Simulation summary

In2PbP2 (Cmcm), on the lattice of Au2PbP2
functional: PBE
remark: doubtful
DOS within ~0.2 eV of E_F: 0.384 states/eV per atom

InGaCdO₄ (R3m)
functional: RPBE
volume per atom: 13.8 A^3/atom

pentaniobium trisilicide (Nb₅Si₃) (I4/mcm), (001) biaxial strain, ε = +1%
functional: CHGNet 0.3.0 (machine-learned potential)
volume per atom: 16.4 A^3/atom
expt.: unstrained Nb5Si3 (I4/mcm): volume = 15.91 Å³/atom (diffraction)

PtPdSi₂ (P2₁/m)
functional: PBEsol
lowest optical phonon frequency at Γ (imaginary shown as negative): 64.66 cm-1

In₃Se₂S, two-dimensional crystal
functional: HSE06@PBE
CBM depth below vacuum: 4.36 eV

FeCoB₂ (I4̄m2)
functional: PBE
net magnetization: 0.41 μB per atom

gallium niobate (GaNbO₄) (Cmmm), (001) biaxial strain, ε = +0.5%
functional: MS2
theoretical band gap: 1.85 eV

Li₂PbHfSe₄ (Pmm2)
functional: PBEsol
remark: doubtful
effective mass of electrons: 0.41 m_0

LaAgSb₂ (P4/nmm)
functional: PBEsol
incompressibility: 71 GPa
expt.: bulk modulus = 74 GPa (powder, synchrotron XRD in a diamond anvil cell)

double perovskite BYNO, biaxially strained by +1.5% in the (001) plane, cell otherwise fixed
functional: HSE06@PBE
theoretical band gap: 4.78 eV
expt.: unstrained Ba2YNbO6 (Fm-3m): band gap = 3.8 eV (powder, diffuse reflectance)

ordered Si₀.₅Ge₀.₁₂₅Sn₀.₃₇₅ (P2), (001) biaxial strain, ε = -1%
functional: GFN1-xTB (tight binding)
elastic strain energy: 1.208 meV atom⁻¹
mean in-plane stress σ_∥ (positive = tensile): -0.840 GPa

ordered Sn₀.₂Si₀.₈C (P3m1), under an applied pressure of 3 GPa
functional: HSE06@PBE
theoretical band gap: 1.46 eV

NiTi (P21/m)
functional: r2SCAN
lowest optical phonon frequency at Γ (imaginary shown as negative): 155.0 cm-1

vanadia (V₂O₅), two-dimensional crystal, uniaxial strain ε_xx = +1.5%, x ∥ shortest lattice vector
functional: r2SCAN
elastic strain energy: 1.280 meV atom⁻¹
uniaxial stress as force per unit width (positive for tension): 0.958 N/m

Mg₃Mn₃CrO₈ (C2/m)
functional: PBE+U
net magnetization: 0.08 μB per atom

lead zirconium oxide (PbZrO₃) (Pm3̄m), under an applied pressure of 20 GPa
functional: PET-OMat-S (machine-learned potential)
volume per atom: 13.2 A^3/atom
expt.: PbZrO3 (Pbam) at ambient pressure: volume = 14.27 Å³/atom (100 K, diffraction)

ZrAsBr, two-dimensional crystal, +1.2% in-plane uniaxial strain perpendicular to the shortest lattice vector
functional: PBE0@PBE
remark: doubtful
CBM depth below vacuum: 2.78 eV

W2S3Te (P3m1), -3.6% uniaxial strain along [1-100], other dimensions held
functional: revPBE
theoretical band gap: 0.61 eV

TlInAsBr (Fmmm)
functional: PBE
E_f: -0.30 eV per atom

Sr₂HfGeO₆ (Fm3̄m)
functional: PBE
volume per atom: 12.7 A^3/atom

niobium diselenide (NbSe₂), two-dimensional crystal
functional: SevenNet-l3i5 (machine-learned potential)
remark: without LO-TO splitting
ω_max(Γ): 254 cm-1

MgCd2SnO4 (Amm2), +2% uniaxial strain along [010], other dimensions held
functional: LAK
theoretical minimum direct band gap: 1.005 eV

ordered Sn₀.₁Ge₀.₁Si₀.₈ (R3m), (0001) biaxial strain, ε = +1.5%
functional: GFN1-xTB (tight binding)
elastic strain energy: 4.916 meV atom⁻¹
mean in-plane stress σ_∥ (positive = tensile): 2.230 GPa

HfZrNi2Sn2 (R3m), +4.5% biaxial strain in the (11-20) plane
functional: PBE
volume per atom: 20.4 A^3/atom